{"formula": "KAlSb4", "sg": "Pnma, orthorhombic", "xc": "r2SCAN+rVV10", "cell volume per atom [Å³/atom]": 32.8}
{"formula": "NiZnAl4", "sg": "P4/mmm, tetragonal", "xc": "r²SCAN", "cell volume per atom [Å³/atom]": 16.0}
{"formula": "K14In4O13", "sg": "P21/c, monoclinic", "xc": "r2SCAN+rVV10", "cell volume per atom [Å³/atom]": 20.2}
{"formula": "Sc2ZrN3", "sg": "Immm", "xc": "r2SCAN+rVV10", "cell volume per atom [Å³/atom]": 11.5}
{"formula": "CaCu5-type LaNi5", "xc": "r²SCAN", "cell volume per atom [Å³/atom]": 14.0, "measured": "volume = 14.42 Å³/atom (diffraction)"}
{"formula": "Sc2BiTe", "sg": "P63/mmc, hexagonal", "xc": "r²SCAN", "cell volume per atom [Å³/atom]": 26.4}
{"formula": "Ho2HgPb3", "sg": "Cmmm", "xc": "r²SCAN", "cell volume per atom [Å³/atom]": 26.7}
{"formula": "YCo2Ge2", "sg": "I4/mmm, tetragonal", "xc": "PBEsol", "cell volume per atom [Å³/atom]": 15.2}
{"formula": "InTe", "sg": "Pm-3m, cubic", "xc": "r2SCAN+rVV10", "cell volume per atom [Å³/atom]": 28.1, "measured": "InTe (Fm-3m): volume = 29.22 Å³/atom (diffraction)"}
{"formula": "ordered Ta0.75Nb0.25C", "sg": "Cmmm, orthorhombic", "xc": "r²SCAN", "cell volume per atom [Å³/atom]": 11.2}
{"formula": "Mn2(PO4)F", "sg": "C2/c", "xc": "r2SCAN+U", "cell volume per atom [Å³/atom]": 12.0, "measured": "volume = 11.56 Å³/atom (diffraction)"}
{"formula": "Y3SiTe2", "sg": "Immm, orthorhombic", "xc": "r2SCAN+rVV10", "cell volume per atom [Å³/atom]": 27.9}
{"formula": "ScZrN2", "sg": "R-3m, rhombohedral", "xc": "r²SCAN", "cell volume per atom [Å³/atom]": 11.7}
{"formula": "Li5Ni2(PO4)3", "sg": "P21/m", "xc": "r2SCAN+U", "cell volume per atom [Å³/atom]": 10.6}
{"formula": "Tl2Mn3F8", "sg": "C2/m, monoclinic", "xc": "r2SCAN+U", "cell volume per atom [Å³/atom]": 17.7}
{"formula": "Ba6Bi3O", "sg": "Cmc21, orthorhombic", "xc": "PBEsol", "cell volume per atom [Å³/atom]": 44.3}
{"formula": "CoIn6O12", "sg": "R-3, rhombohedral", "xc": "r²SCAN", "cell volume per atom [Å³/atom]": 11.8}
{"formula": "RuIr3O8", "sg": "Immm, orthorhombic", "xc": "r²SCAN", "cell volume per atom [Å³/atom]": 10.6}
{"formula": "CuGa5Te8", "sg": "P-42m, tetragonal", "xc": "r2SCAN+rVV10", "cell volume per atom [Å³/atom]": 29.7}
{"formula": "Pt3Tl", "sg": "Pm-3m, cubic", "xc": "r²SCAN", "cell volume per atom [Å³/atom]": 16.8}
{"formula": "wolframite-type MnMoO4", "sg": "P2/c, monoclinic", "xc": "r2SCAN+U+rVV10", "cell volume per atom [Å³/atom]": 11.3, "measured": "MnMoO4 (C2/m): volume = 14.23 Å³/atom (diffraction)"}
{"formula": "Nb2NiSi2", "sg": "C2/m", "xc": "r²SCAN", "cell volume per atom [Å³/atom]": 14.2}
{"formula": "MgBeGe2P4", "sg": "I-4, tetragonal", "xc": "B3LYP", "cell volume per atom [Å³/atom]": 20.3}
{"formula": "Ca2Ni3O8", "sg": "C2/m, monoclinic", "xc": "r²SCAN", "cell volume per atom [Å³/atom]": 11.0}
{"formula": "CdBeS2", "sg": "Pna21, orthorhombic", "xc": "r2SCAN+rVV10", "cell volume per atom [Å³/atom]": 18.9}
{"formula": "Mn7Pt9", "sg": "I4/mmm, tetragonal", "xc": "r²SCAN", "cell volume per atom [Å³/atom]": 14.8}
{"formula": "Y3S4", "sg": "R3m, rhombohedral", "xc": "vdW-DF-cx", "cell volume per atom [Å³/atom]": 23.6}
{"formula": "Ag2HgSiTe3Se", "sg": "P1, triclinic", "xc": "r2SCAN+rVV10", "cell volume per atom [Å³/atom]": 28.9}
{"formula": "CsCuAu2S2", "sg": "C2/m, monoclinic", "xc": "HSE06", "cell volume per atom [Å³/atom]": 31.5}
{"formula": "InSiSe3", "sg": "R-3", "xc": "r2SCAN+rVV10", "cell volume per atom [Å³/atom]": 25.0}
{"formula": "CdGe2O5", "sg": "P-1", "xc": "r²SCAN", "cell volume per atom [Å³/atom]": 11.2}
{"formula": "Ca3Ga3N5", "sg": "P-1, triclinic", "xc": "r²SCAN", "cell volume per atom [Å³/atom]": 13.8}